{"formula": "silver gallium telluride (AgGaTe2)", "sg": "P3m1", "xc": "rVV10", "volume [Å³/atom]": 31, "measured": "AgGaTe2 (I-42d): volume 29.51 Å³/atom (diffraction)"}
{"formula": "SrAlSiO4F", "sg": "C2/c", "xc": "r2SCAN+D3(BJ)-ATM", "volume [Å³/atom]": 11}
{"formula": "WPt2Cu", "sg": "Pmmm", "xc": "optB88-vdW", "volume [Å³/atom]": 15}
{"formula": "AgH3K", "sg": "I4/mmm", "xc": "DFT-HSE06", "volume [Å³/atom]": 15}
{"formula": "AsB3PSb", "sg": "P3m1", "case": "-0.8% uniaxial deformation along [0001]", "xc": "MACE-MPA-0 (machine-learned potential)", "volume [Å³/atom]": 15}
{"formula": "AgAu3", "sg": "Pmm2", "case": "at p = 3 GPa", "xc": "vdW-DF-cx", "volume [Å³/atom]": 17}
{"formula": "Cu4IrMg2Pt", "sg": "I4/mmm", "xc": "vdW-DF-cx", "volume [Å³/atom]": 13}
{"formula": "MgO2", "sg": "Pa-3", "case": "-1.5% biaxial strain in the (001) plane", "xc": "HISS", "volume [Å³/atom]": 9}
{"formula": "NiRu", "sg": "Pmmn", "xc": "AM05", "volume [Å³/atom]": 12}
{"formula": "MgPd2Cd3", "sg": "P6/mmm", "xc": "DFT-r2SCAN", "volume [Å³/atom]": 20}
{"formula": "Cs2GeCl5Br", "sg": "I4mm", "case": "+1.6% uniaxial strain along [110]", "xc": "PBEsol+D3", "volume [Å³/atom]": 28}
{"formula": "In2NP", "sg": "P3m1", "case": "at p = 1 GPa", "xc": "PET-OMAD-S (machine-learned potential)", "volume [Å³/atom]": 20}
{"formula": "TiVCo2P2", "sg": "P-4m2", "xc": "DFT-PBEsol", "volume [Å³/atom]": 13}
{"formula": "Ag3In", "sg": "Pmmm", "xc": "DFT-PBEsol", "volume [Å³/atom]": 18, "measured": "Ag3In (Pm-3m): volume 17.79 Å³/atom (diffraction)"}
{"formula": "AsRuZn", "sg": "P4/nmm", "xc": "DFT-r2SCAN", "volume [Å³/atom]": 16}
{"formula": "CGe4Sn", "sg": "P3m1", "xc": "DFT-r2SCAN", "volume [Å³/atom]": 21}